r2SCAN gives alpha-SeO2 a bulk modulus of 25 GPa.
r2SCAN predicts that Ga16As15N (I-43m) has a volume of 22 Å³/atom.
r2SCAN+rVV10 gives Mg3WN4 (Pmn21) a calculated band gap of 3.7 eV.
an independent-particle absorption spectrum (r2SCAN, shifted to HSE06's gap) gives Y2ThSiON4 (I4/mcm) (gap: HSE06, wavelength: 589, thickness: 500) a calculated height of the onset of absorption above the band gap of 0.45 eV, a refractive index at 589 nm of 2.61 and a birefringence at 589 nm of 0.011.
r2SCAN predicts that a (210)-oriented surface of BaSr2BiI3 (P4/mmm) has a surface energy of 0.3 J/m2.
r2SCAN+rVV10 predicts that Ba2CaBeO4 (P21/c) has a formation energy of -2.9 eV/atom.
HSE06 gives NaLi2Tl3Cu2In2S10 (C2) a calculated least direct gap of 0.92 eV and a calculated band gap with spin-orbit coupling of 0.94 eV.
r2SCAN+U predicts that MgVO3 (Cmcm) has a volume of 14 Å³/atom. Experimentally, MgVO3 (Cmmm) has a volume of 13.88 Å³/atom (diffraction).
r2SCAN predicts that CuPd7S8 (P2/m) (remark: −0.47 eV and −0.19 eV on other faces) has an adsorption energy of H by r2SCAN of -0.63 eV.
a hydrogen-like model (on r2SCAN's band mass) gives the Ga_Ge defect in monoclinic Cu2GeS3 (remark: a hydrogen-like estimate) a defect's deepest level, from the nearer band edge of 0.06 eV and a dopant acceptor level above the valence-band top of 0.06 eV.
r2SCAN gives Ba2Be2ThO6 (C2/m) a shear modulus of 36 GPa and a Young's modulus of 96 GPa.
r2SCAN+rVV10 gives Zn2Be8Se7S3 (P2) a net magnetic moment of 0.0 μB/atom.
r2SCAN+rVV10 predicts that GaVCl3 (R3c) has a largest atomic moment of 2.43 μB, a magnetisation of 0.00 T and a lead of parallel spins over the best other order of -24 meV per magnetic atom.
r2SCAN predicts that double perovskite LiBa2ReO6 (Fm-3m) has a density of 6.99 g/cm³, an energy above competing phases of -89 meV/atom and a cohesive energy of 5.62 eV/atom.
HSE06 predicts that CuAlSiSe4 (I-4) has a calculated least direct gap of 3.16 eV and a calculated band gap with spin-orbit coupling of 2.99 eV.
r2SCAN+rVV10 gives Sn2Se3S (C2) a formation energy of -0.4 eV/atom.
r2SCANh gives Ag7HgMnGa7O8S8 (P1) (remark: the magnetic order is undecided) a net magnetic moment of 0.2 μB/atom.
r2SCAN predicts that Li3Cu2Al5S10 (P21) has an electrons' distance to the next band at their edge of 0.41 eV, a holes' least distance to the next band, among the states near their edge of 0.00 eV, a hole mass in the lightest direction of 4.61 mₑ, a hole mass in the heaviest direction of 12.98 mₑ, a distance from the holes' edge to the other spin's of 0.00 eV and a holes' distance to the next band at their edge of 0.02 eV.
r2SCAN+D4 predicts that Ra5Hg3Sb (Cmcm) has a net magnetic moment of 0.0 μB/atom.
r2SCAN gives Ba2Os2Cu4As3P2 (I4/mmm) a density of 7.91 g/cm³, a cohesive energy of 4.49 eV/atom and a states at Fermi level of 0.476 per eV per atom.
r2SCANh gives InSbSe (P3m1) a calculated least direct gap of 0.87 eV, a calculated band gap with spin-orbit coupling of 0.72 eV, a density of 5.24 g/cm³ and an energy above competing phases of 12 meV/atom.
a fit to the RPA's screening (on r2SCAN's bands) predicts that BiScO3 (R3c) has an inverse range of the screening of 1.38 Å⁻¹.
r2SCAN predicts that LiZnGaAs2 (P-4m2) has a density of 4.98 g/cm³, an energy above competing phases of 37 meV/atom and a cohesive energy of 2.85 eV/atom.
r2SCAN predicts that RbKBa5Nb8O26 (P2/m) has a volume of 16 Å³/atom.
PBEsol against the same mixture relaxed again gives Ba3Cu4Si2 (Cmmm) (compare: mixture) an energy in PBEsol above the mixture of its competing phases of 123 meV per atom.
r2SCAN predicts that Hf2Ta3Si4 (Pnma) has a bulk modulus of 195 GPa.
r2SCAN+rVV10 predicts that Bi8Mo7Se14S12 (R3) has a formation energy of -0.7 eV/atom.
r2SCAN+rVV10 gives RaSnO3 (P63/mmc) a shear modulus of 64 GPa and a Young's modulus of 163 GPa.
r2SCAN gives a (110)-oriented surface of monoclinic Pt3Si a work function of 5.4 eV.
r2SCAN gives Ni2Cu2Zn3Sn (Pn-3m) a net magnetic moment of 0.0 μB/atom.
r2SCAN predicts that a (10-12)-oriented surface of InTi3N2 (P63/mmc) has a work function of 3.4 eV.
r2SCAN predicts that the (011) surface of Ti7Al13 (Pmmm) has a surface energy of 1.9 J/m2.